{"compound": "copper monosulfide", "space_group": "Pbca, orthorhombic", "method": "HSE06 hybrid DFT", "calculated minimum direct energy gap [eV]": 1.85}
{"compound": "Mo4 Re2 Se8 Sr1", "space_group": "P-1, triclinic", "method": "HSE06 hybrid DFT", "calculated minimum direct energy gap [eV]": 1.88, "calculated band gap including spin-orbit coupling [eV]": 1.67}
{"compound": "Li1 N5 Sc2 Ti2", "space_group": "P-1, triclinic", "method": "HSE06 hybrid DFT", "calculated minimum direct energy gap [eV]": 2.30, "calculated density [g/cm3]": 4.32}
{"compound": "Ge5 S6 Tl2", "space_group": "P2_1/c, monoclinic", "method": "HSE06 hybrid DFT", "calculated minimum direct energy gap [eV]": 1.29}
{"compound": "lanthanum arsenate", "space_group": "I4_1/a, tetragonal", "method": "HSE06 hybrid DFT", "calculated minimum direct energy gap [eV]": 6.28}
{"compound": "pentavanadium octasulfide", "space_group": "C2/m, monoclinic", "method": "r2SCAN meta-GGA", "calculated minimum direct energy gap [eV]": 0.24}
{"compound": "Mg3 O4 Zn1", "space_group": "R-3m, rhombohedral", "method": "HSE06 hybrid DFT", "calculated minimum direct energy gap [eV]": 5.23, "calculated density [g/cm3]": 4.47, "energy above the lowest-energy combination of other phases [meV/atom]": 33}
{"compound": "K1 Mn1 S2", "space_group": "C2/c, monoclinic", "method": "HSE06 hybrid DFT", "calculated minimum direct energy gap [eV]": 1.52}
{"compound": "La3 O6 Tl1", "space_group": "R-3, rhombohedral", "method": "HSEsol", "calculated minimum direct energy gap [eV]": 3.80, "calculated band gap including spin-orbit coupling [eV]": 3.77, "calculated density [g/cm3]": 7.04, "energy above the lowest-energy combination of other phases [meV/atom]": 36}
{"compound": "alpha-quartz GeO2", "space_group": "P3221", "method": "HSE06 hybrid DFT", "calculated minimum direct energy gap [eV]": 5.58, "calculated density [g/cm3]": 4.11, "energy above the lowest-energy combination of other phases [meV/atom]": 11, "experiment": "band gap 6.6 eV (hexagonal, quartz type), density 4.28 g/cm³ (hexagonal quartz-like)"}
{"compound": "V2MoO8", "space_group": "Cm", "method": "HSE06 hybrid DFT", "calculated minimum direct energy gap [eV]": 2.72}
{"compound": "iron(III) tantalate", "space_group": "P2/c, monoclinic", "method": "HSE06 hybrid DFT", "calculated minimum direct energy gap [eV]": 3.68, "calculated density [g/cm3]": 7.65}
{"compound": "Al1 Au1 F8", "space_group": "P2_1, monoclinic", "method": "HSE06 hybrid DFT", "calculated minimum direct energy gap [eV]": 3.69}
{"compound": "alpha-zirconium tungstate", "method": "HSE06 hybrid DFT", "calculated minimum direct energy gap [eV]": 5.28, "experiment": "band gap 4.0 eV"}
{"compound": "Bi2 Cs3 Cu3 O6", "space_group": "R-3m, rhombohedral", "method": "HSE06 hybrid DFT", "calculated minimum direct energy gap [eV]": 2.44, "calculated band gap including spin-orbit coupling [eV]": 2.34}
{"compound": "Ba2SmGaS5", "space_group": "Ima2", "method": "HSE06 hybrid DFT", "remark": "4f levels left out", "calculated minimum direct energy gap [eV]": 2.83, "calculated band gap including spin-orbit coupling [eV]": 2.82}